Calculations on a neutral vacancy on the S sublattice in Zr$_{2}$S$_{3}$ (space group P$\bar{3}$1c, trigonal) (40-atom supercell) with HSE06 yield an electronic density of states near the Fermi level (within about 0.4 eV) of 0.353 states/eV per atom.
With r2SCAN+SOC, we obtain for Au substituting for Pt in Nb7Pt (space group R-3m) (1 in 4) (remark: doubtful: it includes the strain energy of another functional's geometry) a substitutional energy of 1.24 eV.
Calculations on an atomically thin sheet of ZrSSe (space group P2/m, monoclinic) (1L nanosheet) with vdW-DF3-opt2 yield an IP of 6.03 eV.
Calculations on neutral Se on the Mo site in MoWSe$_{4}$ (space group R3m, rhombohedral) (24-atom supercell) with PBEsol (remark: doubtful: the moment doesn't fit the electron count, so bands are partly filled on this k-mesh) yield a theoretical largest E$_{g}$ near the Fermi energy of 0.341 eV and a theoretical energy separation between the highest filled and lowest empty states of 0.000 eV. Experiment gives Mo0.5W0.5Se2 (monolayer, P63/mmc) an optical gap of 1.63 eV (monolayer, 12 K, photoluminescence).
Calculations on a neutral vacancy on the Co sublattice (site 7 of 7) in Co$_{13}$V$_{3}$ (space group Amm2, orthorhombic) (32-atom supercell) with PBEsol (remark: doubtful) yield an electronic density of states near the Fermi level (within about 0.4 eV) of 1.295 states/eV per atom, a total magnetization of the cell of 20.15 μ_B and a largest atomic spin magnetic moment of 1.503 μ_B.
Calculations on the (0 1 0) Pt$_{2}$Ti surface (space group Immm, orthorhombic) (film 11.3 angstroms in thickness) with r2SCAN yield a surface energy per unit area of 2.69 J/m2.
Calculations on the (1 1 0) Zn$_{2}$HfSc surface (space group Fm$\bar{3}$m, cubic) (film 4.6 angstroms in thickness) with LDA yield an E$_{vac}$ − E$_{F}$ of 3.06 eV.
Calculations on the (1 0 0) Sc$_{5}$SiTe$_{4}$ surface (space group I4/m, tetragonal) (film 9.1 angstroms in thickness) with r2SCAN+D3(BJ)-ATM (remark: doubtful: it includes the strain energy of another functional's geometry) yield a surface energy per unit area of 1.01 J/m2.
Calculations on Zn$_{4}$NiRh$_{3}$ (space group P4/mmm, tetragonal) with HSE06 yield a ΔH$_{f}$ of -0.48 eV/atom.
Calculations on the (1 0 0) Ni$_{2}$Co$_{4}$Ru surface (space group I4mm, tetragonal) (film 6.3 angstroms in thickness) with rVV10 (remark: doubtful: the cells may differ in a second way, such as a distortion that only some of them made, so their differences needn't come from the stated change) yield an electronic density of states near the Fermi level (within about 0.2 eV) of 1.332 states/eV per atom, a spin polarisation near the Fermi level of -44.79 % and a largest atomic spin magnetic moment of 1.861 μ_B.
Calculations on a neutral vacancy on the Ra sublattice in ThRaN$_{2}$ (space group P6$_{3}$/mmc, hexagonal) (32-atom supercell) with mBEEF yield a total magnetization of the cell of 1.999 μ_B and a largest atomic spin magnetic moment of 0.129 μ_B.
With PET-OMat-S (machine-learned potential), we obtain for Sn substituting for Ta in TaNb2Ge6 (space group C222) (1 in 4) a substitutional energy of 3.58 eV.